| compound | space group | functional | lowest direct quasiparticle bandgap at the evGW₀ level [eV] | measured |
|---|---|---|---|---|
| TaI3Br | Cm | evGW0 from r2SCAN | 1.92 | - |
| Ca2NCl | R-3m | evGW0 from PBE | 4.35 | - |
| tetragonal CsAuCl3 perovskite | I4/mmm | evGW0 from PBE | 1.30 | - |
| BeSiN2 | Pmc21 | evGW0 from r2SCAN | 8.04 | - |
| Ca2Si | Fm-3m | evGW0 from r2SCAN | 1.46 | Ca2Si (Pnma): band gap = 0.9 eV (298 K) |
| moganite (SiO2) | - | evGW0 from PBE | 10.04 | SiO2 (P42/mnm): optical gap = 8.75 eV (single crystal, 290 K, optical absorption threshold) |
| KNH2 | P21/m | evGW0 from r2SCAN | 5.43 | - |
| Rb2LiAlF6 | P63mc | evGW0 from PBE | 12.73 | - |
| cristobalite-type BPO4 | I-4 | evGW0 from r2SCAN | 11.91 | - |
| Li2SiTeO6 | R3 | evGW0 from r2SCAN | 7.39 | - |
| LiBiTe2 | R-3m | evGW0 from r2SCAN | 1.66 | - |
| kröhnkite-type Na2Cd(SO4)2·2H2O | - | evGW0 from r2SCAN | 8.47 | - |